Calculated properties

Task: estimate the r²SCAN result for Ni₃In₂Se₂ shandite.
Answer: lattice constant a 5.422 Å, lattice constant c 14.16 Å, density 7.787 g/cm³ and mean distance to the nearest neighbour 2.412 Å
As measured, Ni3In2Se2 (R-3m) has a = 5.42, c = 14.214 Å (powder XRD).

Task: estimate the GGA-PBEsol result for Ta₂FeIr₃ in Cmmm.
Answer: density of states within about 0.2 eV of the Fermi level 0.480 states/eV per atom, shear modulus (Hill average) 153.3 GPa, Young's modulus (Hill average) 395.9 GPa, Poisson's ratio (Hill average) 0.292, longitudinal speed of sound in a polycrystal 5.224 km/s and transverse speed of sound in a polycrystal 2.834 km/s

Task: estimate the GGA-PBEsol result for YbRh₃B₂ in P6/mmm (remark: 4f levels left out).
Answer: computed band gap 0.0 eV

Task: estimate the r²SCAN result for MoZn4Cd2 in I4/mmm.
Answer: elastic constant C44 63.73 GPa, Poisson's ratio (Hill average) 0.295, longitudinal speed of sound in a polycrystal 4.496 km/s, transverse speed of sound in a polycrystal 2.422 km/s and elastic Debye temperature 308.6 K

Q: What does GGA-PBEsol give for marcasite FeS2 in Pnnm?
A: The lowest optical phonon at the zone centre (negative if imaginary) is 208.9 cm⁻¹.

Task: estimate the rev-vdW-DF2 result for TaMo₂Se₂Te₄ in P3m1.
Answer: density of states within about 0.2 eV of the Fermi level 0.481 states/eV per atom

Q: What does vdW-DF-cx give for Fe₆Ga₂N in Fm-3m?
A: The net moment is 1.1 μB/atom.

Q: What does r²SCAN give for Li₂VF₆ in P-31m?
A: The volume is 10 Å³/atom.